Computed values

According to HSE06 hybrid DFT, monoclinic Gd2WO6 has a theoretical energy band gap of 4.11 eV.
According to HSE06 hybrid DFT, RbLiZn2O3 in P4_2/mnm has a theoretical energy band gap of 3.65 eV.
According to r²SCAN+rVV10, Cu2Ga2Se3S in C2 has a theoretical energy band gap of 0.77 eV. When CuGaS0.5Se1.5 (alloy, I-42d) is measured, the optical gap is 1.67 eV (absorption).
According to HSE06 hybrid DFT, MgZnSn2O6 in R3 has a theoretical energy band gap of 3.59 eV.
At the HSE06 hybrid DFT level, Na2Cd(SO4)2 in C2/c shows a theoretical energy band gap of 6.11 eV.
At the r2SCAN meta-GGA level, GaTaF6 in Fm-3m shows a theoretical energy band gap of 4.53 eV.
According to r2SCAN meta-GGA, FeAlSi2 in Cmcm has a theoretical energy band gap of 0.00 eV.
According to HSE06 hybrid DFT, PbCu2SiS4 in P3221 has a theoretical energy band gap of 2.30 eV. In experiments on PbCu2SiS4 (α, trigonal), the band gap is 1.69 eV.
At the G0W0 with spin-orbit coupling level, CsTlSe in P4/nmm shows a theoretical energy band gap of 1.97 eV.
At the DD-r²SCANH with spin-orbit coupling level, ZnIn2SnO6 in R3 shows a theoretical energy band gap of 3.96 eV.
According to HSE06 hybrid DFT, TcAlSi in I4mm has a theoretical energy band gap of 1.19 eV.
According to HSE06 hybrid DFT, LiBeN in P2_1/c has a theoretical energy band gap of 3.88 eV.
At the HSE06 hybrid DFT level, Bi2MgSnO6 in P2_1/c shows a theoretical energy band gap of 4.02 eV.
According to HSE06 hybrid DFT, ZnRuO4 in P2/c has a theoretical energy band gap of 1.18 eV.
At the HSE06 hybrid DFT level, cubic double perovskite Ba2ScTaO6 shows a theoretical energy band gap of 4.70 eV. When it is measured, the band gap is 4.66 eV (powder, diffuse reflectance).
According to an optimally tuned hybrid with spin-orbit coupling, La2Zr2O7 in Fd-3m has a theoretical energy band gap of 6.19 eV.
According to an optimally tuned hybrid, CaV2O6 in C2/m has a theoretical energy band gap of 5.23 eV.
According to HSE06 hybrid DFT, La2I3Cl3 in P-6 has a theoretical energy band gap of 3.85 eV.
According to HSEsol, SrMg15Te8S8 in C2 has a theoretical energy band gap of 3.16 eV.
At the r2SCAN meta-GGA level, Rh5Sn in Cmmm shows a theoretical energy band gap of 0.00 eV.
According to HSE06 hybrid DFT, WBe8Ge4Si3P16 in I-4 has a theoretical energy band gap of 0.58 eV.
According to HSE06 hybrid DFT, Ba2MgF6 in I4/mmm has a theoretical energy band gap of 9.00 eV.
At the HSE06 hybrid DFT level, Ba3Nd4O9 in Cc (remark: 4f levels left out) shows a theoretical energy band gap of 4.91 eV.
At the an optimally tuned hybrid with spin-orbit coupling level, KBiO2 in C2/c shows a theoretical energy band gap of 3.49 eV.